Rh5MgAl4 (P4/mmm) by r2SCAN+SOC → V/N 13.5 Å3/atom
C5H4F2OS2 (C2/c) by r2SCAN+D3(BJ) → mass per unit volume 1.692 g cm⁻³, average nearest-neighbor distance ⟨d_NN⟩ 1.282 angstrom, a 13.60 angstrom, cell length b 7.830 angstrom, cell length c 7.199 angstrom, interaxial angle β in the conventional cell 111.1 deg
NbMnRuGa (F-43m) by r2SCAN+rVV10 → magnetic moment per atom 0.89 μB per atom
GaBiV2O8 (P-1) by r2SCAN meta-GGA → mass per unit volume 6.016 g cm⁻³, average nearest-neighbor distance ⟨d_NN⟩ 1.814 angstrom, a 4.822 angstrom, cell length b 5.950 angstrom, cell length c 10.04 angstrom, mean distance d_avg of the 6 nearest atoms from the Bi site 2.371 angstrom
CsCl-type CuTi by DFT (PBEsol) → formation energy from the elements -0.05 eV/atom; vs experiment: CuTi (P4/nmm): formation enthalpy = -22.25 kJ/mol (calorimetry)
ScIrTiSi2 (C2/m) by PET-OMat-S (machine-learned potential) → V/N 16.1 Å3/atom
Al3BAs4 (Cm) by DFT (PBEsol) (remark: doubtful: two programs disagree under PBEsol) → V/N 20.4 Å3/atom
PbAl2O4 (P21/m) by AM05 → CBM effective mass 0.88 m0
Si5Sn (Cmmm) by DFT (PBEsol) → formation energy from the elements 0.42 eV/atom
Hf6VSb2 (P-62m), [1-100], [0001] shear strain component = +5.4% by SCAN+rVV10 → electronic density of states near the Fermi level (within about 0.2 eV) 0.762 states/eV per atom
half-Heusler ErNiBi (F-43m) by WC → electronic density of states near the Fermi level (within about 0.2 eV) 5.960 states/eV per atom, mean magnitude of the group velocity on the Fermi surface 0.357 10⁵ m/s, spin polarization near E_F -94.40 %, largest on-site spin moment 2.568 Bohr magnetons
Sr2ScBiSn2O9 (Cmmm) by DFT (PBEsol) → V/N 13.4 Å3/atom